How well do first-principles methods describe C5H6N4O (P21)?

### Volume
| source | value | notes |
|---|---|---|
| r2SCAN+D3(BJ) | 8.744 Å³/atom | calculated |
| r2SCAN+D3(BJ)-ATM | 8.845 Å³/atom | calculated |
| HSE06+D3 | 9.008 Å³/atom | calculated |
| r2SCAN+rVV10 | 8.65 Å³/atom | calculated |
| lab | 9.37 Å³/atom | 295 K, diffraction |